r2SCANh predicts that layered perovskite Sr2RuO4 has a computed band gap Eg of 1.06 eV.
r2SCANh gives zinc-blende MgS a lattice constant a of 5.658 Å. Experimentally, MgS (F-43m) has a = 5.62 Å (zincblende).
HSE06+D3 gives LiAlO2 (P41212) a ΘD of 683 K. As measured, LiAlO2 (phase not stated) has a Debye temperature of 676 K (calorimetric, low-temperature heat capacity).
HSE06 gives yttrium iron garnet (Y3Fe5O12) (geometry optimized at the HSE06-D3 level) (remark: of the electrons alone, at long wavelengths) a refr. index of 2.15 and a linear birefringence of 0.000. Experimentally, Y3Fe5O12 (Ia-3d) has a refractive index of 2.22 (single crystal, at 1153 nm).
r2SCAN+D3 gives γ-AgI a static dielectric constant of 6.4. When AgI (F-43m) is measured, the static permittivity is 7 (zinc blende).
G0W0 from HSE06 gives mixed-valence perovskite CsAuI3 (r2SCAN+rVV10 optimized structure) a computed minimum direct band gap of 0.96 eV. As measured, it has a band gap of 1.31 eV (mixed-valence double perovskite, direct).
r2SCAN+D3 gives perite (PbBiO2Cl) a ΔHf of -1.48 eV per atom.
r2SCANh gives gadolinium gallium garnet (Gd3Ga5O12) a K0 of 179 GPa. When it is measured, the bulk modulus is 173.02 GPa (garnet, single crystal, 293 K, Hill average of single-crystal constants, adiabatic, ultrasonic pulse).
PBE0 gives monoclinic TlGaSe2 (C2/c) (on the r2SCAN+rVV10 structure) a computed band gap Eg of 2.44 eV. Experiment gives TlGaSe2 (C2/c) a band gap of 1.95 eV (monoclinic, indirect).
vdW-DF-cx gives cubic BaB6 (Pm-3m, No. 221) a K0 of 149 GPa.
AM05 predicts that cubic TmIn3 (Pm-3m, No. 221) has a ΔHf of -0.42 eV per atom.
r2SCAN-L gives chalcopyrite ZnGeP2 a mean atomic volume of 20.0 Å³/atom. When ZnGeP2 (I-42d) is measured, the volume is 20.05 Å³/atom (diffraction).
B3LYP gives cubic ErAu (Pm-3m, No. 221) a lattice constant a of 3.601 Å. Experiment gives it a = 3.535 Å (CsCl type, 298 K).
revPBE predicts that A15 V3Si (Pm-3n) has a spin moment at the V site of 0.00 μB.
PBEsol gives monticellite (CaMgSiO4) (Pnma, No. 62) a second-order elastic constant C33 of 222 GPa, a second-order elastic constant C44 of 60.7 GPa and a second-order elastic constant C66 of 49.2 GPa.
PBE+D3 predicts that Ca12Al14O33 (I-4) has a highest Γ-point phonon frequency including LO-TO splitting of 910 cm-1.